First-principles data

Ti7MoN8 [R3m] by r2SCAN => magnetization M 0.00 μB/atom
Zn3Al [P4/mmm] by r2SCAN => magnetization M 0.00 μB/atom
MnCoB2 [Pmn21] by PBEsol => magnetization M 0.47 μB/atom [measured: Co0.5Mn0.5B (alloy, Pnma): saturation moment per atom = 0.4245 μB (VSM)]
CsPr2LuI2O12 [P-3] by r2SCAN0 (remark: 4f moments left out) => magnetization M 0.00 μB/atom